{"compound": "scandium tantalum boride (ScTaB4)", "space_group": "Pmmm", "method": "DFT-r2SCAN", "density of states within about 0.4 eV of the Fermi energy [states/eV per atom]": 0.111}
{"compound": "MgTiNi2Bi2 intermetallic", "space_group": "R3m", "system": "(11-20)-oriented surface, 8.6 Å film", "method": "PW91", "electron affinity (EA) [eV]": 4.05}
{"compound": "cotunnite-type CaH2", "system": "La dopant on a Ca site, 1 in 8", "method": "DFT-PBEsol", "lattice parameter a [Å]": 5.805, "unit-cell parameter b [Å]": 3.610, "c lattice constant [Å]": 6.740, "mean distance between the dopant and its 9 nearest neighbours [Å]": 2.417, "relative change in volume per atom [%]": 2.835}
{"compound": "gallium vanadium carbide (GaVC2)", "space_group": "R3m", "system": "(11-20)-oriented surface, 8.2 Å film", "method": "MACE-MPA-0 (machine-learned potential)", "surface formation energy [J m⁻²]": 1.67}
{"compound": "rhombohedral LaOF(0001) surface", "system": "6.7 Å film", "method": "DFT-PBEsol", "electron affinity (EA) [eV]": 1.41}
{"compound": "PtPdZn2 intermetallic", "space_group": "Pmmm", "system": "(110)-oriented surface, 8.7 Å film", "method": "DFT-PBE", "remark": "doubtful: it includes the strain energy of another functional's geometry", "surface formation energy [J m⁻²]": 1.14}
{"compound": "Zn4TeSe3", "space_group": "P-43m", "method": "PET-MAD-S 1.6 (machine-learned potential)", "E_form [eV atom⁻¹]": -0.79}
{"compound": "monoclinic NiTi", "system": "neutral B interstitial, under -1.5% of biaxial strain in the (010) plane, 24-atom cell", "method": "DFT-PBE", "maximum atomic displacement in the host lattice [Å]": 0.352}
{"compound": "SnSi2CGe2", "space_group": "Imm2", "method": "DFT-PBEsol", "density of states within about 0.2 eV of the Fermi energy [states/eV per atom]": 0.019}
{"compound": "wurtzite SnC", "system": "neutral interstitial Sn, 36-atom cell, C-rich", "method": "PBE+D3", "remark": "doubtful: it includes the strain energy of another functional's geometry", "E_form [eV]": 7.34}
{"compound": "Ni3Fe intermetallic", "space_group": "Pmmn", "system": "(100)-oriented surface, 8.1 Å film", "method": "DFT-PBE", "mean nearest-neighbour distance [Å]": 2.462, "film thickness measured between the outermost atomic centers [Å]": 6.086, "shortest interatomic distance [Å]": 2.457}
{"compound": "rock-salt NbC", "space_group": "Fm-3m", "system": "(001) surface, 4.4 Å film", "measured": "NbC (Fm-3m): mean surface energy 2.35 J/m²", "method": "SevenNet-0 (machine-learned potential)", "surface formation energy [J m⁻²]": 1.10}
{"compound": "HfZr2TiSi4", "space_group": "Pm", "system": "neutral Hf vacancy, 32-atom cell", "method": "DFT-PBE", "density of states within about 0.4 eV of the Fermi energy [states/eV per atom]": 0.438}
{"compound": "indium gallium aluminum antimonide (In4GaAlSb6)", "space_group": "Pm", "system": "Mg dopant on an In site (site 3 of 4), 1 in 8", "method": "DFT-r2SCAN", "lattice parameter a [Å]": 7.868, "unit-cell parameter b [Å]": 4.515, "c lattice constant [Å]": 11.13, "mean distance between the dopant and its 4 nearest neighbours [Å]": 2.780, "relative change in volume per atom [%]": -0.464}
{"compound": "MgZn4S3Se2", "space_group": "R3m", "method": "PET-OMat-S+D3(BJ) (machine-learned potential)", "E_form [eV atom⁻¹]": -0.90}
{"compound": "CaMgZn4As4", "space_group": "P-1", "system": "neutral As interstitial, 30-atom cell", "method": "DFT-PBEsol", "maximum atomic displacement in the host lattice [Å]": 0.643}
{"compound": "SnSi3CGe3", "space_group": "Cm", "method": "BLYP", "conduction-band effective mass [m0]": 0.27}
{"compound": "GaAlAsP", "space_group": "Pm", "method": "SCAN", "remark": "doubtful: it includes the strain energy of another functional's geometry", "E_form [eV atom⁻¹]": -0.54}
{"compound": "indium telluride (In4Te3)", "space_group": "R-3m", "system": "(10-11)-oriented surface, 3.7 Å film", "method": "DFT-PBEsol", "mean nearest-neighbour distance [Å]": 2.922, "film thickness measured between the outermost atomic centers [Å]": 3.367, "shortest interatomic distance [Å]": 2.915}
{"compound": "SnGe6Si", "space_group": "P3m1", "method": "revPBE", "density of states within about 0.4 eV of the Fermi energy [states/eV per atom]": 0.067}
{"compound": "M'-YTaO4", "space_group": "P2/c", "system": "(010) surface, 16.6 Å film", "measured": "bulk YTaO4 (P2/c): band gap 5.1 eV (powder, absorption edge and luminescence excitation)", "method": "HSE06@PBE", "computed bandgap [eV]": 6.04}
{"compound": "scandium aluminum oxide (ScAlO3)", "space_group": "R3c", "system": "(11-20)-oriented surface, 7.6 Å film", "method": "DFT-PBEsol", "electron affinity (EA) [eV]": 2.88}
{"compound": "BVS4", "space_group": "I-4", "method": "DFT-PBEsol", "E_form [eV atom⁻¹]": -0.44}
{"compound": "CeRuPO", "space_group": "P4/nmm", "method": "DFT-PBE", "density of states within about 0.2 eV of the Fermi energy [states/eV per atom]": 0.275, "spin polarization P close to the Fermi level [%]": -4.46, "highest spin magnetic moment among all atomic sites [Bohr magnetons]": 1.014}